{"compound": "Mg3SiB4", "space_group": "P-6m2", "method": "DFT (r2SCAN)", "volume [Å³ per atom]": 11.6}
{"compound": "Ag2NiGa2Te5", "space_group": "Cm", "method": "hybrid DFT (HSE06)", "volume [Å³ per atom]": 29.7}
{"compound": "LiTiOF", "space_group": "Cc", "system": "nonmagnetic calculation", "method": "DFT (r2SCAN)", "volume [Å³ per atom]": 9.2}
{"compound": "TlLuO2", "space_group": "R-3m", "method": "DFT (r2SCAN)", "volume [Å³ per atom]": 16.1}
{"compound": "CaPt5", "space_group": "P6/mmm", "method": "DFT (r2SCAN)", "volume [Å³ per atom]": 18.1}
{"compound": "NiAs-type MgTe", "space_group": "P6_3/mmc", "method": "DFT (r2SCAN)", "volume [Å³ per atom]": 26.3, "experiment": "MgTe (P63mc): volume = 32.42 Å³/atom (diffraction)"}
{"compound": "MgPtH", "space_group": "P-6m2", "method": "r2SCAN+rVV10", "volume [Å³ per atom]": 12.3}
{"compound": "CaMg2Si4As6", "space_group": "P312", "method": "DFT-PBEsol", "volume [Å³ per atom]": 22.0}
{"compound": "TaV3B6", "space_group": "Amm2", "method": "DFT (r2SCAN)", "volume [Å³ per atom]": 8.8}
{"compound": "SnWMo2O8", "space_group": "Cm", "method": "DFT (r2SCAN)", "volume [Å³ per atom]": 11.3}
{"compound": "BaGeF6", "space_group": "R-3m", "method": "DFT (r2SCAN)", "volume [Å³ per atom]": 13.9, "experiment": "volume = 13.63 Å³/atom (diffraction)"}
{"compound": "ordered ScTe0.5Se0.5", "space_group": "R3m", "method": "DFT (r2SCAN)", "volume [Å³ per atom]": 22.7}